Simulation summary

Compound & Symmetry & System & Theory & Remark & Result & measured \\
\hline
PdIr$_{2}$Cr & R$\bar{3}$m & (11$\bar{2}$0) slab, t$_{film}$ = 4.0 Å & DFT (r2SCAN) & - & workfunction 4.46 eV & - \\
Ni$_{5}$Pd$_{2}$PtSi$_{4}$ & Pm & Ga$_{Si}$ (next to 5 Ni, 2 Pd and 2 Pt), 1/8 substitution & optB86b-vdW & doubtful: it includes the strain energy of another functional's geometry & substitutional energy 0.19 eV & - \\
vanadium aluminium carbide MAX phase & P6$_{3}$/mmc & - & LAK & - & DOS near E$_{F}$ (about ±0.4 eV) 0.511 states/eV per atom & - \\
Al2B5N5As2 & R3m & P substituting for N (site 4 of 5), 20% P & mBEEF & - & DOS near E$_{F}$ (about ±0.4 eV) 0.086 states/eV per atom & - \\
NbTiHfN$_{3}$ & P3m1 & - & BLYP & - & DOS near E$_{F}$ (about ±0.2 eV) 0.393 states/eV per atom & - \\
V$_{2}$MnCa$_{2}$O$_{8}$ & C2/m & - & r2SCAN+rVV10 & - & magnetic moment 0.38 μ_B/atom & - \\
SrRaBr$_{4}$ & R$\bar{3}$m & neutral Vac$_{Ra}$, 24-atom supercell, elemental reference states & DFT-PBEsol & doubtful & energy of formation 8.65 eV & - \\
δ-WN & P-6m2 & - & DFT-PBEsol & - & bulk elastic modulus 407 GPa & bulk modulus 383 GPa \\
Cu$_{8}$PdSc$_{3}$ & P3m1 & neutral Pd$_{Sc}$ (next to 12 Cu and 4 Sc), 36-atom supercell, elemental reference states & DFT (r2SCAN) & - & energy of formation -0.43 eV & - \\
VTlK$_{2}$Se$_{4}$ & I$\bar{4}$2m & (100) slab, t$_{film}$ = 7.8 Å & DFT (LDA) & - & CBM depth below vacuum 4.38 eV & - \\
L12 InNi$_{3}$ & - & - & r2SCAN+rVV10 & - & DOS near E$_{F}$ (about ±0.4 eV) 0.726 states/eV per atom; near-E$_{F}$ spin polarization -53.02 %; maximum atom-resolved spin moment 0.354 Bohr magnetons & - \\
potassium monoferrite & I$\bar{4}$2d & Pb$_{Fe}$, 1/8 substitution & DFT (r2SCAN) & - & substitutional energy 2.77 eV & - \\
K$_{2}$Na$_{2}$Ag$_{2}$SbBi & Pm & - & hybrid DFT (HSE06) & - & formation energy from the elements -0.38 eV/atom & - \\
Na$_{3}$Ba$_{3}$PBi$_{2}$ & P$\bar{6}$2m & (10$\bar{1}$0) slab, t$_{film}$ = 21.7 Å & HISS & doubtful: it includes the strain energy of another functional's geometry & surface energy γ 0.60 J/m^2 & - \\
Cs2Pb2I3Br3 & Pmc21 & - & hybrid DFT (HSE06) & - & theoretical band-gap energy 3.42 eV & Cs2Pb2I3Br3 (alloy, Pnma): band gap 2.17 eV (film, 295 K, optical absorption) \\
Zr2Pt2GaBi & I-42d & (110) surface, 6.7 Å film & DFT (r2SCAN) & - & theoretical band-gap energy 0.00 eV & - \\
AlIn$_{6}$Mg$_{5}$ & Immm & neutral Vac$_{In}$ (next to 1 Al, 4 In and 7 Mg), 36-atom simulation cell & v2-sregTM & - & DOS near E$_{F}$ (about ±0.4 eV) 0.412 states/eV per atom & - \\
NiCo$_{2}$Rb$_{2}$S$_{4}$ & Fmmm & (110) slab, t$_{film}$ = 4.9 Å & DFT (r2SCAN) & - & magnetic moment 0.44 μ_B/atom & - \\
GaTi$_{3}$Zr$_{3}$Sb$_{2}$ & P$\bar{6}$2m & Bi$_{Sb}$, 1/6 substitution & DFT (LDA) & doubtful: it includes the strain energy of another functional's geometry & substitutional energy 0.94 eV & - \\
H2VO3 & C2/c & Ta substituting for V, 12.5% Ta & r2SCANh & doubtful & theoretical max. energy gap near E$_{F}$ 1.244 eV & - \\
palladium ditelluride & P$\bar{3}$m1 & Ni$_{Pd}$, 1/9 substitution & HISS & - & DOS near E$_{F}$ (about ±0.4 eV) 0.337 states/eV per atom & - \\
Al$_{3}$TiZr$_{2}$ & P6$_{3}$/mmc & neutral Al$_{Ti}$, 36-atom simulation cell & r2SCAN+SOC & - & DOS near E$_{F}$ (about ±0.4 eV) 0.727 states/eV per atom & - \\
AgCa$_{2}$ & I4/mcm & (100) slab, t$_{film}$ = 14.8 Å & DFT-PBEsol & - & DOS near E$_{F}$ (about ±0.2 eV) 0.803 states/eV per atom & - \\
Au$_{3}$AgTi$_{2}$ & Imma & - & PET-OMat-S (machine-learned potential) & - & Hill shear modulus 38.26 GPa; isotropic Young's modulus in the Voigt–Reuss–Hill (VRH) scheme 103.6 GPa; max. Γ phonon freq. (computed cell) 262.6 cm^-1; ν$_{H}$ 0.354; polycrystalline longitudinal elastic wave velocity v$_{l}$ 3.673 km s⁻¹; speed of sound (shear waves, polycrystal) 1.744 km s⁻¹ & - \\
Al$_{4}$GaP$_{2}$Sb$_{3}$ & Cm & - & SevenNet-l3i5 (machine-learned potential) & - & volume per atom 25.9 A^3/atom & - \\
Al$_{2}$AsSb & P3m1 & neutral Vac$_{As}$ (site 2 of 2), 32-atom simulation cell & DFT (r2SCAN) & doubtful: the moment doesn't fit the electron count, so bands are partly filled on this k-mesh & net spin magnetization integrated over the cell 0.778 Bohr magnetons; maximum atom-resolved spin moment 0.086 Bohr magnetons & - \\
ZnCd$_{5}$S$_{4}$Se$_{2}$ & Cm & neutral Vac$_{Cd}$ (site 4 of 5), 24-atom supercell, elemental reference states & MACE-MPA-0 (machine-learned potential) & - & energy of formation 2.82 eV & - \\
Mg2PdBi & P4/mmm & neutral Pd-on-Bi antisite, 32-atom cell & MS1 & - & DOS near E$_{F}$ (about ±0.4 eV) 0.342 states/eV per atom & - \\
ZrZn$_{2}$F$_{8}$ & C2/m & - & hybrid DFT (HSE06) & - & theoretical E$_{g}$^dir 7.372 eV & - \\
Ag$_{3}$NO$_{3}$Se & R3c & P$_{Se}$, 1/4 substitution & r2SCAN+rVV10 & - & net spin magnetization integrated over the cell 1 Bohr magnetons; maximum atom-resolved spin moment 0.228 Bohr magnetons & - \\
CuLaBaS$_{3}$ & P2$_{1}$/m & (010) slab, t$_{film}$ = 4.1 Å & hybrid DFT (HSE06) & - & ionization potential (IP) 4.92 eV & - \\
La$_{5}$PSb$_{4}$ & I4/mmm & (001) slab, t$_{film}$ = 15.9 Å & r2SCAN+D4 & - & workfunction 3.77 eV & - \\